Computed values

According to r²SCAN, HfTaTc (space group I4mm) has an E_f of -0.4 eV atom⁻¹. At the r²SCAN level, Pt₃Mg₂LiSb₃ (space group Imm2) shows an E_f of -0.7 eV atom⁻¹. According to r²SCAN+rVV10, Tl₃AsTe₃ (space group P2₁3) has an E_f of -0.2 eV atom⁻¹. According to r²SCAN, OsSbAs (space group Pmn21) has an E_f of -0.1 eV atom⁻¹. At the r²SCAN level, CuBaSi₂P₃ (space group P2₁/m) shows an E_f of -0.6 eV atom⁻¹. According to r²SCAN, ZnNi₂Sr₆Ge (space group Pmm2) has an E_f of -0.2 eV atom⁻¹. At the HSE06 level, copper germanium sulphide (Cu₂GeS₃) (space group C222₁) shows an E_f of -0.4 eV atom⁻¹. In experiments on Cu2GeS3 (Cc), the formation enthalpy is -214 kJ/mol (by electromotive force measurements). At the r²SCAN+rVV10 level, Mo₂PbTl₂O₈ (space group R-3m) shows an E_f of -1.8 eV atom⁻¹. According to r²SCAN+rVV10, SrBaNH (space group R-3m) has an E_f of -0.8 eV atom⁻¹. According to r²SCAN+rVV10, ordered Cs₀.₄K₁.₆UO₄ (space group P-1) (spin polarisation off) has an E_f of -2.9 eV atom⁻¹. According to r²SCAN, Sr3(AsO4)2 (space group R-3m) has an E_f of -2.5 eV atom⁻¹. As measured, it has a formation enthalpy of -3317.1 kJ/mol (298 K). According to r²SCAN, NiCaAs (space group I4₁md) has an E_f of -0.9 eV atom⁻¹. According to r²SCAN+rVV10, NbLiS₂ (space group R3m) has an E_f of -1.5 eV atom⁻¹. According to r²SCAN+rVV10, HgV2O6 (space group C2/m) has an E_f of -2.1 eV atom⁻¹. According to PBEsol, Ni₃Si₈ (space group Pm-3m) has an E_f of -0.3 eV atom⁻¹. According to r²SCAN, NbCaB₄ (space group P6/mmm) has an E_f of -0.6 eV atom⁻¹.